* trigonal SiAs4Te7 (P-3m1, #164): HSE06 calculated Eg (direct) 0.38 eV
* orthorhombic Li2PtO2 (Immm, #71): phonons at Γ and the response to a field (r2SCAN) static dielectric constant εs (AMSET input) 13.6, effective POP energy 62 meV
* β-Y2Si2O7 (C2/m): PBE0 ε(0) 8.5
* monoclinic BiRuTe (P2_1/c, #14): phonons at Γ and the response to a field (r2SCAN) static dielectric constant εs (AMSET input) 37.3, effective POP energy 25 meV
* tetragonal Zr4Cu3 (I4/mmm, #139): r²SCAN phonon contribution to the resistivity at room temperature along the best-conducting axis 34.54 micro-ohm cm
* BaSc2F8 (C2/m), temperature: 300: HSE06 HSE06 lattice thermal conductivity κ_lat in the c direction at room temperature from the phonon Boltzmann equation 2.76 W/m-K
* trigonal Mn2ScO6 (P-31m, #162), (2-1-12)-oriented surface: r²SCAN surface energy γ 1.11 J m⁻²
* rhombohedral Li4TaNb3O12 (R3, #146): r²SCAN bulk modulus K 121 GPa
* monoclinic Gd5Y3O12 (C2, #5): r²SCAN (remark: the magnetic order is undecided) magnetic moment per atom 0.00 μB per atom
* hexagonal Hf4SiN3 (P6_3/mmc, #194), wavelength: 532, thickness: 10: GGA-PBEsol minimum plasma energy over polarizations 4.89 eV, intermediate-to-maximum principal plasma frequency ratio 0.99, reflectance R at λ = 532 nm 67 %, quasi-static Q_LSPR (−ε1/ε2) at 532 nm 0.715, color coordinate L* 86, a* (CIE 1976 L*a*b*) 0.00
* tetragonal Sc2BiSe (I4_1/amd, #141): r2SCAN, for the best-conducting or the mean polarisation (remark: above a zero of ε1 at 1.08 eV that is too damped to count) lowest plasmon excitation energy (polarization-averaged or polarized along the best-conducting direction) 16.70 eV
* CaZn2F6 (P-31m), (11-20) surface: r2SCAN+rVV10 surface energy γ 0.78 J m⁻²
* orthorhombic Zn2VN3 (Cmc2_1, #36), (100)-oriented surface: r²SCAN surface energy γ 1.15 J m⁻²
* orthorhombic Cu2MgSiSe4 (Pmn2_1, #31): r2SCANh volume 22.0 Å³/atom; vs lab value: volume = 21.98 Å³/atom (293 K, diffraction)
* tetragonal SrN2 (I4/mmm, #139): r²SCAN volume 15.4 Å³/atom
* GeSe2 (P-3m1), gap: HSE06, wavelength: 365, period: 100, width: 30, height: 150: an index that was given by hand (remark: with an index that was given by hand) wire-grid polarisation extinction ratio for 365 nm light 19.9 dB, WGP transmittance at 365 nm 70 %, optical constant n of the film at a wavelength of 365 nm 3.04, imaginary part of the film's refractive index at 365 nm 1.32